First-principles data

r2SCAN+rVV10 predicts that Ba5P2 in C2/c has a states at the Fermi level per eV per atom of its element (Ba 5d) of 0.58 and a states at the Fermi level per eV per atom of its element (P 3p) of 0.078. DFT (r2SCAN) predicts that Na₆AgCl₈ in Fm3̄m has an absorption of a small sphere in water (400 to 700 nm) of 6.6 μm²/μm³ and an absorption of a small sphere in water (700 to 1350 nm) of 2.7 μm²/μm³. r2SCAN+rVV10 shifted to the HSE06 gap predicts that TlPuGeS₄ in P1̄ has a calculated onset above band gap of 0.03 eV, an onset of direct absorption at 10 per μm of 4.23 eV, a direct absorption at 589 nm of 0.00 per μm and an efficiency of an ideal solar cell 0.5 μm thick by direct absorption of 11.0 %. DFT (r2SCAN) predicts that V₆GaSn in Pm3̄ has an electrons per atom (filled shells, V 3d) of 4.0, a band centre from the Fermi level (filled shells, V 3d) of -1.48 eV, an electrons per atom (filled shells, Ga 4s) of 1.2, a band centre from the Fermi level (filled shells, Ga 4s) of -7.11 eV, an electrons per atom (filled shells, Ga 4p) of 2.8 and a band centre from the Fermi level (filled shells, Ga 4p) of -2.69 eV. DFT (r2SCAN) predicts that NaBaZrF₇ in Pnma has a quadrupole coupling size (Ba) of 30.2 MHz, a highest NQR line (Ba) of 15.2 MHz, a field gradient Vzz (Zr) of 6.97 ×10²¹ V/m², a field gradient's asymmetry (Zr) of 0.75, a quadrupole coupling size (Zr) of 29.7 MHz and a highest NQR line (Zr) of 8.18 MHz. hybrid DFT (HSE06) predicts that Sr₃CaP₃ in P2₁3 has a calculated band gap of 0.00 eV. DFT (r2SCAN) predicts that Sc₂Cu₂Al in P4/mbm has a mean Bader charge (Sc) of 1.53 e, a mean Bader charge (Cu) of -1.45 e and a mean Bader charge (Al) of -0.15 e. r2SCAN+rVV10 predicts that Y₂ZrSe₅ in Cmcm has an electron effective mass of 1.10 electron masses. DFT (r2SCAN) predicts that PtSnSb in P2/m has a formation energy of -0.47 eV per atom. r2SCAN + SOC predicts that BaHgSnS₄ in Ama2 has a valence spin splitting of 0.00 meV and a conduction spin splitting of 0.00 meV. DFT (r2SCAN) predicts that BaNi₂SbAs in I4mm has an interband ε2 (3 eV) of 5.2 and an interband ε2 (5 eV) of 6.4. r2SCAN+U gives CsK2Cu2F7 in I4/mmm a formation energy of -2.46 eV per atom. DFT (r2SCAN) predicts that Cs2CdSnO4 in I-4 has a quadrupole coupling size (O) of 5.71 MHz and a highest NQR line (O) of 1.69 MHz. DFT (r2SCAN) predicts that Sr₂Pt₃GaSi₄ in P4̄m2 has a bulk modulus of 116 GPa. DFT (r2SCAN) predicts that MoSi in P2₁3 has a plasma frequency of 3.85 eV, a rms Fermi velocity of 3.66 ×10⁵ m/s and a resistivity times mean free path of 12.4 ×10⁻¹⁶ Ω m². DFT (r2SCAN) predicts that Na₂(SH)I in P2₁/m has a bulk over shear modulus of 1.98, a longitudinal sound speed of 3.40 km/s, a transverse sound speed of 1.87 km/s, a mean sound speed of 2.08 km/s, a Debye temperature of 216 K and a minimum lattice thermal conductivity of 0.48 W/(m K). r2SCAN+rVV10 predicts that Ba5In2Sb6 in Pbam has an electrons per atom (filled shells, Ba 5p) of 6.0, a band centre from the valence band top (filled shells, Ba 5p) of -13.67 eV, an electrons per atom (filled shells, In 5s) of 1.2, a band centre from the valence band top (filled shells, In 5s) of -5.92 eV, an electrons per atom (filled shells, In 5p) of 2.0 and an electrons per atom (filled shells, Sb 5s) of 1.7. DFT (r2SCAN) predicts that Cu₃OF₅ in P2₁ has a plasma frequency of 0.36 eV, a rms Fermi velocity of 0.89 ×10⁵ m/s, a resistivity times mean free path of 365 ×10⁻¹⁶ Ω m², a lowest plasma frequency of 0.19 eV, a highest plasma frequency of 0.55 eV and a resistivity times mean free path along best axis of 172 ×10⁻¹⁶ Ω m². DFT (r2SCAN) gives Ba₂Rh₂Sn₃ in C2/m a mean Bader basin volume (Ba) of 28.3 Å³, a mean Bader basin volume (Rh) of 24.3 Å³ and a mean Bader basin volume (Sn) of 27.0 Å³. r2SCAN+rVV10 gives CsRbAgCl4 in Cmcm a states at the Fermi level of 0.38 per eV per atom. DFT (r2SCAN) gives HfZr₂Ga₉ in P4/mmm a field gradient Vzz (Zr) of 0.50 ×10²¹ V/m², a field gradient's asymmetry (Zr) of 0.00, a quadrupole coupling size (Zr) of 2.11 MHz and a highest NQR line (Zr) of 0.633 MHz. DFT (r2SCAN) predicts that Ta₂Nb₄Mo in P1̄ has a states at the Fermi level per eV per atom of its element (Ta 5d) of 1.09, a states at the Fermi level per eV per atom of its element (Nb 4d) of 1.02 and a states at the Fermi level per eV per atom of its element (Mo 4d) of 0.67. DFT (r2SCAN) gives Ti₅Fe₄Ir in P4/mmm (remark: metallic, and in good metals electrons carry most of the heat) a bulk over shear modulus of 1.21, a longitudinal sound speed of 4.85 km/s, a transverse sound speed of 3.04 km/s, a mean sound speed of 3.35 km/s, a Debye temperature of 417 K and a minimum lattice thermal conductivity of 1.1 W/(m K). DFT (r2SCAN) predicts that CsClF₆ in R3̄m has a hole mass (in the ab plane) of 6.1 m_e and a hole mass (along c) of 42 m_e. r2SCAN+U predicts that manganese orthoarsenate in P2₁/c has an elastic constant (C46) of 4.9 GPa. DFT (r2SCAN) predicts that Zr₃Rh in P4/mmm has a permittivity at 633 nm (ε1) of -9.6 and a permittivity at 633 nm (ε2) of 27. DFT (r2SCAN) gives iridium monoboride in P6₃/mmc an interband ε2 (3 eV) of 20 and an interband ε2 (5 eV) of 14. hybrid DFT (HSE06) gives Sr₃Cu₂Sc₂O₅S₂ in I4/mmm a calculated least direct gap of 3.10 eV and a calculated band gap with spin-orbit coupling of 3.08 eV. In the lab, it shows an optical gap of 3.1 eV (at an unstated temperature) and a band gap of 3.14 eV (undoped). r2SCAN+rVV10 predicts that Rb₃Tb₂DyTe₆ in C2/m has a nearest neighbours (Dy–Te) of 3.09 Å, a nearest neighbours (Tb–Te) of 3.10 Å and a nearest neighbours (Rb–Te) of 3.61 Å. DFT (r2SCAN) predicts that La3Ag2In in P-3m1 has a mean Bader basin volume (La) of 25.6 Å³, a mean Bader basin volume (Ag) of 30.8 Å³ and a mean Bader basin volume (In) of 35.7 Å³. r2SCAN + SOC predicts that ordered Sr₀.₂₅Ca₀.₇₅CO₃ in R32 has a valence spin splitting of 0.00 meV and a conduction spin splitting of 0.00 meV. DFT (r2SCAN) gives Ti₆AlP₂ in P6̄2m an interband ε2 (3 eV) of 15 and an interband ε2 (5 eV) of 8.4.